DFT results

compound	symmetry	system	functional	result	lab value
In8Sn	I4/mmm	-	r2SCAN meta-GGA	elastic shear modulus 6 GPa; E 16 GPa	-
HfOSe	P213	-	r2SCAN meta-GGA	ρ_calc 9.28 g/cc; decomposition energy (negative if stable) 65 meV per atom; E_coh 6.52 eV atom⁻¹	-
Zn3Ti2O7	Cmc21	-	an optimally tuned hybrid with spin-orbit coupling	calculated energy gap 4.44 eV	-
CaNb2O4	Pbcm	-	r2SCANh	average volume per atom 12.5 Å³ per atom	volume 12.55 Å³/atom (diffraction)
Ti2Nb2C3	C2/m	-	r2SCAN meta-GGA	ΔHf -0.81 eV atom⁻¹	-
beta-NaFeO2-type cadmium germanium nitride	-	-	r2SCAN meta-GGA	lattice thermal conductivity along the a axis at 300 K from the Boltzmann transport equation with r2SCAN 23.37 W m-1 K-1; b-axis κl at T = 300 K obtained by solving the BTE with the r²SCAN functional 27.50 W m-1 K-1; phonon thermal conductivity along the c axis at 300 K from r2SCAN Boltzmann transport calculations 27.46 W m-1 K-1; phonon mean free path at 50% cumulative lattice thermal conductivity at 300 K (BTE, r2SCAN) 500.2 nm; r2SCAN-BTE orientationally averaged lattice thermal conductivity at 300 K in the isotopically pure limit 26.99 W m-1 K-1; relative weight of four-phonon processes in the scattering of heat-conducting phonons at 300 K (r2SCAN Boltzmann transport) 3.9 %	-
kesterite copper magnesium tin selenide	-	-	HSE06 hybrid DFT	calculated direct gap Eg^dir 0.97 eV; calculated E_gap with SO coupling 0.89 eV	-
PdSSe	P212121	-	HSE06+D3	ΔHf -0.37 eV atom⁻¹	-
Hg2S3Zn	Cmc21	(010) face	r2SCAN meta-GGA	E_surf 0.29 J m-2	-
CuGaSSe	Pmm2	-	r2SCAN meta-GGA	net magnetization 0.00 μB per atom	-
ordered CdSe0.2S0.8	Cmc21	-	r2SCAN+rVV10	elastic shear modulus 15 GPa; E 43 GPa	-
Pt4Rh5	I4/mmm	-	r2SCAN meta-GGA	net magnetization 0.00 μB per atom	-
Sb4SiS7	P-3m1	-	the Bethe-Salpeter equation for an X-ray absorption spectrum (on r2SCAN's bands)	BSE absorption cross-section at the first S K-edge peak 0.47 Mb	-
Al3Cu2	P-3m1	-	r2SCAN meta-GGA	incompressibility 117 GPa	-
Mg2O3Zn	P-3m1	temperature: 300, grain: 20, mass of: Zn, mass: 24.3	Boltzmann equation in r2SCAN, with Zn's mass set to 24.3	orientationally averaged lattice thermal conductivity κ_lat with boundary scattering in 20 nm grains and the mass of one element changed (r²SCAN-BTE, T = 300 K) 11.31 W m-1 K-1	-
BaBiPt	P-6m2	-	r2SCAN meta-GGA	ΔHf -0.89 eV atom⁻¹	-